First-principles data

Ba9La2Ti12O36 [Cm], (100) surface / r2SCAN meta-GGA / specific surface energy: 0.98 J m-2
Be1 Cd1 P4 Zn2 [P21] / r2SCAN meta-GGA / formation energy: -0.18 eV atom⁻¹
Ca2Ge7O16 [P-4b2] / HSE06 hybrid DFT / magnetic moment: 0.00 μ_B/atom
Ca4LaBi3O [P4/mmm] / r2SCAN meta-GGA / ρ_calc: 6.04 g/cm^3 / energy above the convex hull of competing phases: 14 meV/atom / cohesive energy Ec: 4.07 eV atom⁻¹
O2 Si1 [Ibam] / r2SCAN meta-GGA / atomic volume: 12.9 Å^3/atom [measured: O2 Si1 (P3121): volume = 12.58 Å³/atom (diffraction)]
Ag1 Al1 P2 S3 Se3 [P-3] / HSE06 hybrid DFT / computed smallest valence-to-conduction band separation at the same k-point: 2.56 eV / ρ_calc: 3.54 g/cm^3 / energy above the convex hull of competing phases: 15 meV/atom
Au3 Cu3 Nb2 Se8 [R3m], pair: Au Cu / PET-MAD, in a cluster expansion on structures that the potential relaxed and DFT didn't / proportion of antisites at 1000 K predicted by a cluster expansion of machine learning interatomic potential energies: 50 % / ordering energy ΔE_ord (CE trained on ML potential energies): -6 meV/atom
In3Se4 [R-3m], (0001) surface / r2SCAN meta-GGA / work function φ: 5.13 eV
Cu1 O1 [P42/mmc], temperature: 300, mass of: O, mass: 63.5 / Boltzmann equation in r2SCAN+U, with O's mass set to 63.5 (remark: without scattering by spins) / κl,avg (300 K, BTE, r2SCAN+U, mass of one element modified): 34.82 W/mK / κL along the highest-κL direction with one element's mass modified (BTE, r²SCAN+U, 300 K): 41.73 W/mK / minimum over directions of the lattice thermal conductivity κl at 300 K from r2SCAN+U Boltzmann transport with mass substitution on one element: 21.01 W/mK / ratio of highest to lowest directional lattice thermal conductivity at 300 K from the Boltzmann transport equation with r2SCAN+U and a modified atomic mass for one element: 1.99 / average κL without isotope scattering at 300 K (r2SCAN+U BTE, one element's mass changed): 35.24 W/mK / a-axis lattice thermal conductivity at 300 K (BTE, r2SCAN+U, atomic mass of one element modified): 41.73 W/mK
Mo1 Nb2 [I4/mmm], spin-orbit: if heavy / r2SCAN meta-GGA / logarithmic average phonon frequency ω_log in r2SCAN, including any spin-orbit correction: 17.1 meV / intrinsic London penetration depth from r²SCAN, with any correction for spin-orbit coupling: 33 nm / ξ_clean (r²SCAN, incl. spin-orbit coupling correction, if any): 242 nm / relative spread of the superconducting gap over the Fermi surface (r2SCAN, with any SOC correction): 67 % / product λ⟨ω²⟩ of EPC constant and mean square phonon frequency in r2SCAN, with any SOC correction: 240 meV²
Co3CuN [Pm-3m], (211) surface / r2SCAN meta-GGA / specific surface energy: 2.11 J m-2
Co1 Ni6 Pd1 [Fm-3m] / r2SCAN meta-GGA / formation energy: 0.03 eV atom⁻¹
La3SbO3 [Pnma] / HSE06 hybrid DFT / computed Eg: 1.16 eV
As2 Ca1 Sr2 [I-42d] / r2SCAN+rVV10 / formation energy: -1.33 eV atom⁻¹
Li1 Ni2 O4 [P4332] / r2SCAN+U / atomic volume: 9.3 Å^3/atom
Hg2 O4 S1 [P2/c] / r2SCAN+rVV10 / ρ_calc: 7.20 g/cm^3 / energy above the convex hull of competing phases: -59 meV/atom / cohesive energy Ec: 3.36 eV atom⁻¹